| crystal | symmetry | system | experiment | functional | volume [Å³/atom] |
|---|---|---|---|---|---|
| InAlNSb | R3m | - | - | DFT (PBEsol) | 21.4 |
| Cr3Re7 | P3m1 | - | - | DFT (PBEsol) | 13.8 |
| GeBi2Sb2S7 | P-3m1, no. 164 | - | - | rev-vdW-DF2 | 24.3 |
| PbV2SnO6 | Fm-3m, no. 225 | - | - | PET-OMat-S (machine-learned potential) | 12.1 |
| Sb2Se2Te | R3m, no. 160 | - | volume 28.79 Å³/atom (diffraction) | PBE+D3(BJ) | 27.9 |
| Cu2Ga3Al3 | P-4m2, no. 115 | P = 5 GPa | - | DFT (PBEsol) | 14.3 |
| AuAlO2 | R-3m, no. 166 | - | - | DFT (PBE) | 11.3 |
| Sn4SeTe3 | P4/mmm | -3% biaxial strain in the (001) plane | - | DFT (r2SCAN) | 29.2 |
| In2GaYN4 | Pm, no. 6 | P = 3 GPa | - | MACE-MPA-0 (machine-learned potential) | 15.1 |
| TaNbMo3 | Cm, no. 8 | -1% [010] uniaxial strain | - | PET-MAD-S 1.6 (machine-learned potential) | 16.5 |
| Al2SbI | P-6m2 | - | - | DFT-LDA | 31.1 |
| Ti6Ni7Al16 | Fm-3m, no. 225 | - | - | DFT (PBE) | 14.2 |
| Ta2NbC3 | P-6m2 | -3% uniaxial strain along [0001] | - | DFT (PBEsol) | 12.7 |
| SnGeSi4N8 | Pm | -0.5% biaxial strain in the (001) plane | - | DFT (PBE) | 11.8 |
| TiWCo4 | R-3m, no. 166 | - | - | DFT (PBEsol) | 11.7 |
| Ti5MoIr6 | Pm | +1.5% biaxial strain in the (010) plane | - | PET-OMAD-S (machine-learned potential) | 14.9 |
| Ge4SSe3 | Pm, no. 6 | biaxial ε∥ = +2%, (001) plane | - | DFT-LDA | 21.8 |
| CdZn2S3 | I-4m2, no. 119 | - | - | PBE+D3(BJ) | 21.4 |
| Ta3NbN4 | P3m1, no. 156 | - | - | DFT (r2SCAN) | 13.0 |
| HfSnO2S2 | Cmmm, no. 65 | P = 16 GPa | - | DFT (PBEsol) | 15.0 |
| NaRb3H4 | Pmmm, no. 47 | -0.5% [010] uniaxial strain | - | DFT (PBE) | 24.0 |
| hexagonal WO3 | P6/mmm, no. 191 | P = 8 GPa | WO3 (P6/mmm) at ambient pressure: volume 14.99 Å³/atom (diffraction) | SCAN | 14.4 |
| Sc2InAlN4 | P2/m, no. 10 | - | - | PET-MAD-S 1.6 (machine-learned potential) | 10.9 |
| WTe3O12 | Pmm2 | - | - | r2SCAN+rVV10 | 11.4 |